HfTiIr2Si4 [Pm], under +2% of biaxial strain in the (001) plane (on the ordered crystal's own axes)
functional: PBEsol
density of states within about 0.4 eV of the Fermi energy: 0.529 states/eV per atom

L10 NiFe (101), 10.3 Å film
functional: LDA
net magnetic moment μ: 1.7 μB per atom

WAlN2 (11-20) [P3m1], 6.0 Å film
functional: PET-OMat-S (machine-learned potential)
surface energy γ: 1.6 J m⁻²

Na2Au3 (100) [Immm], 9.5 Å film
functional: PBE+D3(BJ)
WF: 4.0 eV

WGeSi [I4mm]
functional: PBEsol
unit cell dimension a: 3.256 angstrom
unit-cell edge length c: 8.016 angstrom
crystal density: 11.12 g/cc
mean nearest-neighbour distance: 2.631 angstrom
shortest interatomic distance d_min: 2.630 angstrom

TiZr (100) [Pmmn], 10.7 Å film
functional: PBEsol
density of states within about 0.2 eV of the Fermi energy: 1.302 states/eV per atom

selenium monosulfide [C2]
functional: PBE+D3(BJ)
B0: 20 GPa

Cd2HgS2Se [P3m1], indium atom occupying a mercury lattice site (In_Hg), 1 in 4
functional: r2SCAN
remark: doubtful
substitutional energy: -0.5 eV

SiGe (010) [Imm2], 17.8 Å film, hydrogen-capped
functional: PBEsol
E_vac − E_VBM: 4.4 eV

SnSiO4 (010) [Cmmm], 9.6 Å film
functional: r2SCAN
conduction band minimum below the vacuum level: 5.2 eV

merenskyite (palladium ditelluride), (11-20) surface, 10.1 Å film
functional: PBEsol
mean nearest-neighbour distance: 2.623 angstrom
distance between the top and bottom atomic planes of the slab: 8.026 angstrom
shortest interatomic distance d_min: 2.609 angstrom

MnFe2Co [P4mm]
functional: RPBE
density of states within about 0.2 eV of the Fermi energy: 0.688 states/eV per atom
average band velocity magnitude at EF: 2.543 10⁵ m/s
near-EF spin polarization: 54.55 %
largest local spin magnetic moment μ_spin: 2.584 μB

Cd2Zn3S5 (11-20) [R3m], 3.9 Å film
functional: PBEsol
surface energy γ: 0.4 J m⁻²

wurtzite GaAs [P63mc], (10-10) surface, 6.9 Å film
functional: PBE0@PBE
conduction band minimum below the vacuum level: 3.3 eV
observed: GaAs (F-43m): electron affinity = 4.07 eV (300 K)

carbon [R-3m], sheet, 1 layer
functional: optB86b-vdW
remark: doubtful
WF: 4.4 eV
observed: C (P63/mmc): work function = 4.8 eV (film, 7 layers, Kelvin probe force microscopy in ultra-high vacuum)

HfNbS4 [P2/m], sheet, 2 layers
functional: PBE+D3(BJ)
cleavage energy Ecl: 0.5 J m⁻²

B2 MgAu [Pm-3m]
functional: r2SCAN
unit cell dimension a: 3.267 angstrom
observed: a = 3.259 Å (CsCl type)

potassium hydride (001) [Fm-3m], 11.2 Å film
functional: PBEsol
remark: doubtful
shortest interatomic distance d_min: 2.776 angstrom

AlBN2, sheet
functional: PET-OMAD-S (machine-learned potential)
average in-plane Young's modulus Y2D: 143.7 N/m

BiSbSe3 [R3m], sheet, 1 layer
functional: PBE+D3(BJ)
calculated band-gap energy: 0.7 eV

anatase-type zirconium(IV) oxide (110), 4.2 Å film
functional: PBEsol
surface energy γ: 1.8 J m⁻²
observed: ZrO2 (monoclinic, P21/c): mean surface energy = 2.9 J/m² (surface enthalpy, hydrated surface, averaged over facets, calorimetry on nanoparticles)

Si5C (11-20) [P3m1], 7.2 Å film
functional: PW91
WF: 4.9 eV

wakefieldite (yttrium vanadate)
functional: WC
heat of formation: -3.2 eV/atom

Hf2ZrS6 [C2/m]
functional: MACE-MPA-0+D3(BJ) (machine-learned potential)
lowest zone-centre optic mode frequency (negative when imaginary): 49.11 1/cm